Calculated properties

## YbNi₄Cd (F4̄3m), -3% biaxial strain in the (111) plane, other dimensions held
HSE06 results
DOS within ~0.2 eV of E_F: 0.524 states/eV per atom
strain energy E_s: 25.05 meV per atom
mean biaxial stress (tension positive): -10.32 GPa

## Al3As2Sb (Imm2)
MACE-MPA-0+D3(BJ) (machine-learned potential) results
Voigt–Reuss–Hill shear modulus: 31.34 GPa
aggregate Young's modulus Y (VRH): 82.83 GPa
Poisson's ratio (Voigt–Reuss–Hill average): 0.321
Vickers hardness (empirical model): 4.732 GPa
longitudinal wave velocity of the polycrystalline aggregate: 5.461 km/s
transverse acoustic velocity v_T in polycrystalline form: 2.802 km/s

## BaRhAsO₆ (P312)
MACE-MPA-0+D3(BJ) (machine-learned potential) results
volume: 14.8 Å^3/atom

## Cu₃GeN (Pm3̄m)
TM results
DOS within ~0.2 eV of E_F: 0.448 states/eV per atom

## Mg₂LaS₃ (P3̄m1)
HSE06 results
calculated VBM–CBM gap: 0.00 eV

## YNaO2 (R-3m), on the lattice of YCuO2
r2SCAN results
avg. NN distance r_NN: 2.000 Å
average distance from the Na site to its 2 nearest neighbors: 1.923 Å

## cesium hexachloroantimonate (CsSbCl₆) (R3̄), +2.4% biaxial strain in the (0001) plane, other dimensions held
WC results
strain energy E_s: -0.606 meV per atom
mean biaxial stress (tension positive): 0.168 GPa

## In3Al2P5 (I-4m2)
r2SCAN results
lowest zone-center optical phonon frequency (negative if imaginary): 58.90 cm⁻¹
average lattice thermal conductivity at 300 K: 27.40 W/m-K
basal-plane (⊥ c) lattice thermal conductivity at T = 300 K: 32.91 W/m-K
mean phonon thermal conductivity κ_ph at 300 K, excluding phonon-isotope scattering: 27.48 W/m-K

## HfSiC₂ (P3m1)
PBEsol results
Debye characteristic temperature from elastic data: 410.5 K

## BaRuCoAs2 (I-4m2)
MACE-MPA-0 (machine-learned potential) results
remark: without LO-TO splitting
highest optical phonon frequency at Γ: 270 cm⁻¹

## Li₂ScAlO₄ (I4̄2m)
PBEsol results
Voigt–Reuss–Hill shear modulus: 40.42 GPa
aggregate Young's modulus Y (VRH): 105.5 GPa
second-order elastic constant C11: 164.2 GPa
second-order elastic constant C12: 101.2 GPa
second-order elastic constant C13: 80.56 GPa

## ordered V₃Mo₀.₅W₁.₅ (Amm2)
HISS results
volume: 13.9 Å^3/atom

## Sn₅Se₆ (C2/m)
MACE-MPA-0 (machine-learned potential) results
Voigt–Reuss–Hill shear modulus: 16.25 GPa
aggregate Young's modulus Y (VRH): 41.37 GPa
Poisson's ratio (Voigt–Reuss–Hill average): 0.273
longitudinal wave velocity of the polycrystalline aggregate: 3.012 km/s
transverse acoustic velocity v_T in polycrystalline form: 1.683 km/s
Debye characteristic temperature from elastic data: 183.5 K

## tetragonal PTO, +2% uniaxial strain along [100]
mBEEF results
volume: 14.1 Å^3/atom
measured: unstrained PbTiO3 (P4mm): volume 12.68 Å³/atom (298 K, diffraction)

## Sc2CH2 (P-3m1), +0.5% biaxial strain in the (0001) plane
PET-OMat-S (machine-learned potential) results
volume: 10.9 Å^3/atom

## AlBr₂I (P1̄), at 2 GPa
LDA results
volume: 27.6 Å^3/atom

## TiReSSe₃ (P3m1)
rVV10 results
DOS within ~0.2 eV of E_F: 0.679 states/eV per atom
spin polarisation of the electronic states near the Fermi level: 56.70 %
Voigt–Reuss–Hill shear modulus: 12.63 GPa
aggregate Young's modulus Y (VRH): 34.35 GPa
second-order elastic constant C11: 72.94 GPa
second-order elastic constant C12: 55.32 GPa

## CdB₂SiO₆ (R3̄)
r2SCAN results
formation energy: -2.44 eV/atom

## LuCuSn (P63mc)
HISS+SOC results
volume: 20.6 Å^3/atom

## ZrNiCuAl (F4̄3m)
rev-vdW-DF2 results
bulk modulus: 146 GPa

## La₂MnO₄ (I4/mmm), at 16 GPa
HSE12 results
largest on-site spin moment: 2.666 Bohr magnetons

## ordered Ga₀.₂₅Al₀.₇₅N (P4̄3m), +1.5% biaxial strain in the (001) plane, other dimensions held
evGW0@r²SCAN results
calculated VBM–CBM gap: 4.94 eV
measured: Ga0.25Al0.75N (alloy, wurtzite, P63mc): band gap 5.25 eV (film, 300 K, deep-UV photoluminescence)

## NbOsAs (F4̄3m)
r2SCAN results
m_h* (harmonic average over directions): 0.488 m₀

## BaSr2GaO (P4/mmm)
SevenNet-0 (machine-learned potential) results
remark: without LO-TO splitting
highest optical phonon frequency at Γ: 247 cm⁻¹